[PBE] Fe9GdY2 [R3m, No. 160]: atomic volume = 15.2 Å³/atom
[SevenNet-0+D3(BJ) (machine-learned potential)] S3Sb2 [C2/m, No. 12]: atomic volume = 23.1 Å³/atom [observed: S3Sb2 (Pnma): volume = 24.37 Å³/atom (diffraction)]
[PBEsol] O3SrTi [R3m, No. 160]: atomic volume = 11.8 Å³/atom [observed: O3SrTi (Pm-3m): volume = 11.91 Å³/atom (diffraction)]
[SevenNet-l3i5 (machine-learned potential)] WMo [Cmmm]: atomic volume = 16.1 Å³/atom